DFT (PBE) predicts that rhombohedral ordered LiTa0.5Nb0.5S3 (R3, No. 146) (-2% (0001) biaxial strain) has a lattice constant a of 6.193 Å, a lattice constant c of 17.18 Å, a density of 4.191 g/cm³, a mean distance to the nearest neighbour of 2.360 Å, a shortest distance from Nb to its first shell of neighbours of 2.324 Å and a longest distance from Nb to its first shell of neighbours of 2.622 Å.
DFT (PBE) gives monoclinic CsH2PO4 (P2_1/m, No. 11) (+0.75% (001) biaxial strain) a lattice constant a of 4.991 Å, a lattice constant b of 6.500 Å, a lattice constant c of 7.955 Å, a density of 3.082 g/cm³, a mean distance to the nearest neighbour of 1.486 Å and a shortest distance from O to its first shell of neighbours of 1.018 Å. As measured, CsH2PO4 (monoclinic, paraelectric room-temperature phase, P21/m) has a = 7.907, b = 6.388, c = 4.888 Å (300 K, powder X-ray diffraction, on the paper's own axes). As measured, unstrained CsH2PO4 (P21/m) has a density of 3.304 g/cm³ (298 K).
DFT (PBE) predicts that Ga5P2As2Sb (R3m) has a lattice constant a of 4.062 Å, a lattice constant c of 49.86 Å, a density of 4.770 g/cm³, a mean distance to the nearest neighbour of 2.448 Å, a shortest distance from As to its first shell of neighbours of 2.486 Å and a longest distance from As to its first shell of neighbours of 2.491 Å.
PBE+D3(BJ) gives monoclinic ordered Hf0.75Zr0.25S1.75Se0.25 (Cm, No. 8) (uniaxial strain ε = -2.4% along [010]) a lattice constant a of 24.16 Å, a lattice constant b of 3.534 Å, a lattice constant c of 6.296 Å, a density of 5.963 g/cm³, a mean distance to the nearest neighbour of 2.538 Å and a shortest distance from Zr to its first shell of neighbours of 2.530 Å.
DFT (PBE) gives orthorhombic ordered Hf0.25Zr0.25Ti0.5N (Pmmm, No. 47) (-0.8% (010) biaxial strain) a lattice constant a of 3.111 Å, a lattice constant b of 4.442 Å, a lattice constant c of 6.228 Å, a density of 8.134 g/cm³, a mean distance to the nearest neighbour of 2.189 Å and a shortest distance from N to its first shell of neighbours of 2.177 Å.
DFT (PBE) predicts that trigonal ordered MgS0.5Te0.5 (P3m1, No. 156) (+2.4% (11-20) biaxial strain) has a lattice constant a of 4.372 Å, a lattice constant c of 7.187 Å, a density of 2.975 g/cm³, a mean distance to the nearest neighbour of 2.575 Å, a shortest distance from Te to its first shell of neighbours of 2.756 Å and a longest distance from Te to its first shell of neighbours of 2.859 Å.
DFT (PBE) gives tetragonal ReK2F4Cl2 (P4/mmm, No. 123) a lattice constant a of 4.331 Å, a lattice constant c of 10.75 Å, a density of 3.388 g/cm³, a mean distance to the nearest neighbour of 2.479 Å, a shortest distance from Cl to its first shell of neighbours of 3.028 Å and a longest distance from Cl to its first shell of neighbours of 3.063 Å.
DFT (PBE) gives trigonal In6ZnGeN8 (P3m1, No. 156) a lattice constant a of 6.996 Å, a lattice constant c of 5.656 Å, a density of 6.504 g/cm³, a mean distance to the nearest neighbour of 2.040 Å, a shortest distance from Zn to its first shell of neighbours of 2.032 Å and a longest distance from Zn to its first shell of neighbours of 2.061 Å.
PBE+D3(BJ) predicts that hexagonal InTe (P6_3/mmc, No. 194) has a lattice constant a of 4.315 Å, a lattice constant c of 17.58 Å, a density of 5.681 g/cm³, a mean distance to the nearest neighbour of 2.824 Å, a shortest distance from Te to its first shell of neighbours of 2.859 Å and a longest distance from Te to its first shell of neighbours of 2.859 Å. Experiment gives InTe (I4/mcm) a density of 6.29 g/cm³ (298 K).
DFT (r2SCAN) gives trigonal ordered Cd0.8Hg0.2Se (P3m1, No. 156) (+2.4% (0001) biaxial strain) a lattice constant a of 4.456 Å, a lattice constant c of 34.71 Å, a density of 5.815 g/cm³, a mean distance to the nearest neighbour of 2.679 Å, a shortest distance from Se to its first shell of neighbours of 2.674 Å and a longest distance from Se to its first shell of neighbours of 2.703 Å.
DFT (r2SCAN) gives monoclinic HfCd2Li4GeS8 (Pm, No. 6) (pressure: 0.5 GPa) a lattice constant a of 6.427 Å, a lattice constant b of 7.873 Å, a lattice constant c of 6.934 Å, a density of 3.598 g/cm³, a mean distance to the nearest neighbour of 2.359 Å and a mean distance from the Hf site to its 4 nearest neighbours of 2.385 Å.
PBE+U predicts that Li2Mn3AlO8 (P2/c) has a lattice constant a of 5.781 Å, a lattice constant b of 5.957 Å, a lattice constant c of 9.926 Å and a β of the conventional cell of 124.3 °.
DFT (r2SCAN) gives orthorhombic Sn2Ni2Cu3Ag (Pmm2, No. 25) (uniaxial strain ε = +0.75% along [100]) a lattice constant a of 4.041 Å, a lattice constant b of 4.031 Å, a lattice constant c of 7.031 Å, a density of 9.474 g/cm³, a mean distance to the nearest neighbour of 2.633 Å and a shortest distance from Ag to its first shell of neighbours of 2.727 Å.
DFT (PBEsol) predicts that rhombohedral ordered Ge0.5Sn0.5S0.5Se0.5 (R3m, No. 160) (-2% (0001) biaxial strain) has a lattice constant a of 3.897 Å, a lattice constant c of 20.36 Å, a density of 5.625 g/cm³, a mean distance to the nearest neighbour of 2.699 Å, a shortest distance from Ge to its first shell of neighbours of 2.671 Å and a longest distance from Ge to its first shell of neighbours of 2.824 Å.
DFT (r2SCAN) predicts that trigonal ordered Hg0.25Mg0.75S0.5Se0.5 (P3m1, No. 156) (-3% (11-20) biaxial strain) has a lattice constant a of 4.099 Å, a lattice constant c of 13.09 Å, a density of 4.188 g/cm³, a mean distance to the nearest neighbour of 2.476 Å, a shortest distance from Hg to its first shell of neighbours of 2.546 Å and a longest distance from Hg to its first shell of neighbours of 2.649 Å.
rVV10 gives trigonal ordered W0.5Mo0.5S0.5Te1.5 (P3m1, No. 156) a lattice constant a of 3.492 Å, a lattice constant c of 13.82 Å, a density of 7.904 g/cm³, a mean distance to the nearest neighbour of 2.664 Å, a shortest distance from Te to its first shell of neighbours of 2.744 Å and a longest distance from Te to its first shell of neighbours of 2.768 Å.